Calculated properties

Q: What does DFT (r2SCAN) give for Sn3Ge4SeTe6 in Cm ((001) in-plane biaxial strain of -3%)?
A: The lattice constant a is 7.617 Å, the lattice constant b is 4.151 Å, the lattice constant c is 25.95 Å, the density is 6.106 g/cm³, the mean distance to the nearest neighbour is 2.840 Å and the shortest distance from Se to its first shell of neighbours is 2.791 Å.

Q: What does DFT (LDA) give for LiPd4Au2Cd in Pmmm?
A: The volume is 15.0 Å³ per atom.

Task: estimate the DFT (PBE) result for Au2In6Sn in P-3m1 (17% unlike-species pairs, P3m1 ordering) (remark: doubtful: it includes the strain energy of another functional's geometry).
Answer: energy relative to the P-3m1 order with 33% unlike pairs -1.560 meV/atom

Task: estimate the HSE06@PBE result for InGaP2 in P3m1.
Answer: computed band gap 1.28 eV
Experiment gives InGaP2 (alloy, F-43m) a band gap of 1.9 eV (295 K).

Task: estimate the DFT (PBE) result for In2AlAsSb2 in Pm ((010) in-plane biaxial strain of -0.5%).
Answer: volume 31.7 Å³ per atom

Task: estimate the DFT (r2SCAN) result for a freestanding sheet of WMoO6 (+0.75% equibiaxial in-plane strain) (remark: doubtful).
Answer: ionization energy 8.25 eV

Task: estimate the optB88-vdW result for Sr2SnTiO6 in I4/m.
Answer: computed band gap 3.07 eV

Task: estimate the DFT (PBE) result for Hf2Zr5N7 in C2/m (C2/m order with 33% unlike pairs).
Answer: formation energy -1.95 eV per atom